Computed values

- AgSnBi (space group Fddd): PET-OMat-S (machine-learned potential) (remark: without LO-TO splitting) maximum zone-center phonon frequency (no LO-TO splitting) 137 cm⁻¹
- orthorhombic perovskite BiInO3 (space group No. 33), +1.5% (100) biaxial strain: r2SCAN mean atomic volume 14.4 Å^3/atom [measured: unstrained BiInO3 (Pna21): volume = 13.99 Å³/atom (diffraction)]
- ZrAu3 (space group No. 59), +1.5% (010) biaxial strain: r2SCAN length of lattice vector a 4.913 angstrom, b-axis lattice constant 6.028 angstrom, c lattice constant 4.989 angstrom, volumetric mass density 15.33 g/cc, mean nearest-neighbour distance 2.889 angstrom, minimum distance from Au to its nearest neighbors 2.884 angstrom [measured: ZrAu3 (Pmmn): a = 4.802 Å (polycrystal, X-ray Rietveld refinement, on the paper's own axes)]
- Sr3TiSiO7 (space group No. 107): HSEsol (remark: doubtful) hole eff. mass (directional harmonic avg.) 5.120 m_0